Simulation summary

With PBEsol+U, we obtain for AgMn$_{2}$InTe$_{4}$ [I-42m] a theoretical bandgap energy of 1.16 eV.
Calculations on Er3InN [Pm-3m] with r²SCAN yield a magnetic moment per atom of 1.67 μ_B/atom.
With SevenNet-l3i5 (machine-learned potential), we obtain for MgLuZn [P-62m] a min. optical phonon freq. at Γ (imag. as negative) of 64.36 cm⁻¹.
Calculations on Tl$_{3}$SeCl [C2/m] with r²SCAN+rVV10 yield a directionally averaged hole effective mass (harmonic mean) of 0.418 mₑ.
With PBEsol, we obtain for C15 NbCr2 [Fd-3m] (+2.4% uniaxial strain along [110]) a mean atomic volume of 13.6 Å³ per atom. In the lab, unstrained NbCr2 (Fd-3m) shows a volume of 14.13 Å³/atom (diffraction).
With HISS, we obtain for MgAlGaSnAs$_{4}$ [I-4] (at 2 GPa) a mean atomic volume of 24.1 Å³ per atom.
With PBEsol, we obtain for IrSnTe$_{4}$ [C2/m] (+4.5% uniaxial strain along [001], other dimensions held) (remark: without LO-TO splitting) a highest optical phonon frequency at Γ of 164 cm⁻¹.
Calculations on Cu$_{2}$CdSiS$_{2}$Te$_{2}$ [Fmm2] with PET-OMat-S (machine-learned potential) yield a mean atomic volume of 23.8 Å³ per atom.